{"compound": "monoclinic HfO6Sn2", "space_group": "Cm", "method": "DFT-LDA", "theoretical smallest direct gap [eV]": 2.198}
{"compound": "C49 hafnium digermanide", "system": "biaxially strained by +0.75% in the (001) plane", "method": "GGA-PBEsol", "remark": "without LO-TO splitting", "top optical phonon [cm⁻¹]": 239}
{"compound": "rhombohedral GaN4ScY2", "space_group": "R3m", "method": "GGA-PBEsol", "hole mass (harmonic mean over directions) [m_e]": 0.590, "shear modulus (Hill average) [GPa]": 80.04, "Young's modulus (Hill average) [GPa]": 210.0, "elastic constant C11 [GPa]": 323.3, "elastic constant C12 [GPa]": 138.5}
{"compound": "orthorhombic Rh5Ti", "space_group": "Cmmm", "system": "under 5 GPa", "method": "r²SCAN", "lowest optical phonon at the zone centre (negative if imaginary) [cm⁻¹]": 142.0}
{"compound": "tetragonal cadmium monoxide", "space_group": "I4/m", "system": "+3.6% [100] uniaxial strain", "method": "r²SCAN+rVV10", "theoretical smallest direct gap [eV]": 0.498, "measured": "CdO (Fm-3m): smallest direct gap = 2.26 eV (polycrystal, optical, degenerate n-type, annealed at 900 C, Burstein shifted, photocurrent spectroscopy)"}
{"compound": "trigonal AuLaP2Zn", "space_group": "P3m1", "method": "SCAN+rVV10", "energy of formation [eV per atom]": -0.86}
{"compound": "Mg4ZnO5", "space_group": "R-3m", "system": "+1.6% biaxial strain in the (0001) plane", "method": "GGA-PBEsol", "remark": "without LO-TO splitting", "top optical phonon [cm⁻¹]": 646}
{"compound": "monoclinic AsBiPSbTi4", "space_group": "P2/m", "method": "HSE", "lowest optical phonon at the zone centre (negative if imaginary) [cm⁻¹]": 55.92}
{"compound": "Nb6C2ON3", "space_group": "Cm", "system": "+2.4% biaxial strain in the (001) plane", "method": "GGA-PBEsol", "volume [Å³ per atom]": 11.8}
{"compound": "HfTiTaN3", "space_group": "I4mm", "method": "r²SCAN+SOC", "density of states within about 0.2 eV of the Fermi level [states/eV per atom]": 0.331}
{"compound": "HfFe4Au", "space_group": "F-43m", "method": "HSE", "net moment [μB per atom]": 1.71}
{"compound": "indium mononitride", "system": "+1.8% shear deformation between [1-100] and [11-20]", "method": "PET-OMAD-S+D3(BJ) (machine-learned potential)", "energy relative to the unstrained cell [meV/atom]": 0.730, "shear stress [GPa]": 0.852}
{"compound": "orthorhombic BaBrSe", "space_group": "Immm", "system": "-3% [010] uniaxial strain", "method": "B3PW91", "theoretical band gap [eV]": 2.88}
{"compound": "triclinic C5H3ClN2O2", "space_group": "P1", "system": "under 2 GPa", "method": "r²SCAN+rVV10", "volume [Å³ per atom]": 10.0, "measured": "C5H3ClN2O2 (P1) at ambient pressure: volume = 11.50 Å³/atom (100 K, diffraction)"}
{"compound": "orthorhombic BGa2N2P", "space_group": "Imm2", "system": "+2% strain along [001], no Poisson relaxation", "method": "HSEsol", "theoretical smallest direct gap [eV]": 2.184}
{"compound": "rhombohedral Mg3STe3Zn", "space_group": "R3m", "method": "HSE", "theoretical band gap [eV]": 2.29}
{"compound": "ZrPt2SSe5", "space_group": "P3m1", "method": "r²SCAN+D3(BJ)", "lattice constant a [Å]": 3.706, "lattice constant c [Å]": 16.56, "density [g/cm³]": 7.657, "mean distance to the nearest neighbour [Å]": 2.545}
{"compound": "rhombohedral As2Ga7N5", "space_group": "R3m", "method": "r²SCAN", "volume [Å³ per atom]": 14.7}
{"compound": "orthorhombic Cu2RbS4V", "space_group": "Ama2", "system": "+4.5% shear deformation between [100] and [010]", "method": "GGA-PBEsol", "remark": "without LO-TO splitting", "top optical phonon [cm⁻¹]": 484}
{"compound": "monoclinic C3Zn2", "space_group": "C2/m", "method": "GGA-PBEsol", "lowest optical phonon at the zone centre (negative if imaginary) [cm⁻¹]": 87.55}
{"compound": "trigonal Cu3O", "space_group": "P-31m", "system": "under 6 GPa", "method": "GGA-PBEsol", "density of states within about 0.2 eV of the Fermi level [states/eV per atom]": 0.230}
{"compound": "Ti2N", "space_group": "Pnnm", "system": "on the lattice of Zr2N", "method": "HSE", "density of states within about 0.2 eV of the Fermi level [states/eV per atom]": 0.455}
{"compound": "monoclinic Cd2Hg3STe4", "space_group": "Cm", "system": "-2.4% strain along [010], no Poisson relaxation", "method": "Stillinger-Weber (force field)", "remark": "without LO-TO splitting", "top optical phonon [cm⁻¹]": 337}
{"compound": "tetragonal Si2Ta2Ti", "space_group": "P4/mbm", "method": "GGA-PBEsol", "lowest optical phonon at the zone centre (negative if imaginary) [cm⁻¹]": 99.08, "resistivity from phonons at 300 K (in the basal plane) [μΩ cm]": 28.55, "resistivity from phonons at 300 K (along c) [μΩ cm]": 21.20, "electron-phonon coupling constant λ": 0.160, "electrons' mean free path at 300 K [nm]": 12.55}